According to RPBE, BaY2ZnO5 in Pnma has an average volume per atom of 14.6 Å3/atom. As measured, it has a volume of 13.81 Å³/atom (diffraction).
At the vdW-DF2 level, TlBiS$_{2}$ in R$\bar{3}$m shows an average volume per atom of 30.3 Å3/atom. In the lab, TlBiS2 (R-3m) shows a volume of 26.59 Å³/atom (295 K, diffraction).
At the PBEsol level, brown phase BaNd$_{2}$CuO$_{5}$ shows an electronic dielectric constant of 5.75.
At the vdW-DF2 level, La$_{5}$Si$_{3}$ in I4/mcm shows a magnetic moment of 0.00 Bohr magnetons per atom.